First-principles data

Task: estimate the PBE+U result for MnHPO₃ (R3̄).
Answer: maximum on-site magnetic moment 4.28 μ_B, Js 0.00 T and E(lowest non-FM order) − E(FM) -63 meV per magnetic atom

Q: What does PBE force theorem, mean field give for vanadium(II) bromide (VBr₂) (Pnn2) (transition: Néel)?
A: The mean-field Néel temperature from the magnetic force theorem is 543 K.

Task: estimate the r2SCAN result for cubic Laves phase LaOs₂.
Answer: net spin moment 0.0 Bohr magnetons per atom

Q: What does a study of an altermagnet's splitting in HSE06 (with r2SCAN's k-mesh correction) give for Ba₄AgCu₂InO₈ (I4/mmm) (remark: from a coarse k-mesh)?
A: The mean AM spin splitting at the HSE06 level is 0.053 eV.

Q: What does r2SCAN give for Fe₅HfS₈ (R3̄m)?
A: The maximum on-site magnetic moment is 3.39 μ_B, the Js is 0.10 T, the abs((N_↑ − N_↓)/(N_↑ + N_↓)) at EF is 7 % and the E(lowest non-FM order) − E(FM) is -276 meV per magnetic atom.

Measurements on TlSbTe2 (R-3m) find a density of 7.34 g/cm³ (X-ray density).
Task: estimate the r2SCAN result for TlSbTe2 (R-3m).
Answer: ρ 7.05 g cm⁻³, formation energy ΔEcp relative to the most competing phases -24 meV atom⁻¹ and E_coh 2.54 eV atom⁻¹

Q: What does r2SCAN give for Mn2CoSn2 (Ibam)?
A: The net spin moment is 0.0 Bohr magnetons per atom.

Q: What does r2SCAN give for Mn₂Fe₂O₅ (C2/m)?
A: The V/N is 11 Å3/atom.

As measured, MnAlF5 (Cmcm) has a volume of 12.03 Å³/atom (diffraction).
Task: estimate the PBE result for MnAlF₅ (Cmcm).
Answer: V/N 13 Å3/atom

Task: estimate the PBE result for W₃B₂ (P4/mbm).
Answer: ρ 16.36 g cm⁻³, formation energy ΔEcp relative to the most competing phases 37 meV atom⁻¹, E_coh 7.81 eV atom⁻¹ and total DOS at the Fermi energy 0.42 per eV per atom

Q: What does r2SCAN+rVV10 give for Ba₄NI₄Cl (I222)?
A: The V/N is 40 Å3/atom.

Q: What does PBEsol give for NbPdP8 (P-31c)?
A: The V/N is 16 Å3/atom.

Experimentally, CsNiBr3 (P63/mmc) has a volume of 29.66 Å³/atom (100 K, diffraction).
Task: estimate the r2SCAN+rVV10 result for cesium nickel bromide (CsNiBr₃) (Pm3̄m).
Answer: V/N 28 Å3/atom

Q: What does r2SCAN+D4 give for Pt₂COCl₄ (P1̄)?
A: The V/N is 23 Å3/atom.

Task: estimate the r2SCAN result for CsCl-type LaZn (Pm-3m).
Answer: bulk elastic modulus 50 GPa

Task: estimate the r2SCANh result for LiYCl4 (I41/a).
Answer: net spin moment 0.0 Bohr magnetons per atom

Task: estimate the r2SCAN+rVV10 result for Zn2(OH)4·3H2O (C2).
Answer: net spin moment 0.0 Bohr magnetons per atom

Q: What does r2SCAN+rVV10 give for SrScF₅ (Immm)?
A: The E_f is -4.2 eV atom⁻¹.

Q: What does G0W0@r2SCAN (with r2SCAN's spin-orbit coupling added) give for RbSr2Cl5 (I4/mcm)?
A: The computed Eg^dir (G0W0+SOC) is 8.45 eV and the computed energy of the minimum direct gap above Eg in G₀W₀ with SO coupling is 0.00 eV.

Q: What does an independent-particle absorption spectrum (r2SCAN+U+rVV10, shifted to HSE06's gap) give for AgPdMoCl₆ (C2/m) (gap: HSE06, wavelength: 589, thickness: 500)?
A: The computed absorption onset relative to the band gap is 0.33 eV, the RI at 589 nm is 2.82 and the birefringence at 589 nm is 0.497.

When Cu2S (P43212) is measured, the volume is 15.02 Å³/atom (diffraction).
Q: What does r2SCANh give for copper(I) sulfide (Cu₂S) (P4₃2₁2)?
A: The V/N is 15 Å3/atom.

In experiments on LaCoO3 (R-3c), the formation enthalpy is -1232 kJ/mol (powder, 298.15 K, acid solution calorimetry).
Q: What does r2SCANh give for LaCoO3 (R-3c)?
A: The E_f is -2.6 eV atom⁻¹.

Task: estimate the r2SCAN result for CaBe(CO₃)₂ (C222₁).
Answer: computed band gap 6.0 eV

In the lab, NbPt2 (Immm) shows a volume of 15.60 Å³/atom (diffraction).
Q: What does r2SCAN give for NbPt₂ (I4/mmm)?
A: The V/N is 16 Å3/atom.